Simulation summary

crystal & symmetry & system & lab value & theory & ionization potential [eV] \\
\hline
yellow thallium(I) iodide & - & 2D sheet, 1 layer & TlI (Cmcm): ionisation energy = 5.6 eV (p-type) & DFT-LDA & 5.39 \\
tungsten disulphide & No. 194 & 2D sheet, 4 layers & WS2 (R3m): ionisation energy = 5.74 eV (film, 1 layer) & DFT-LDA & 5.33 \\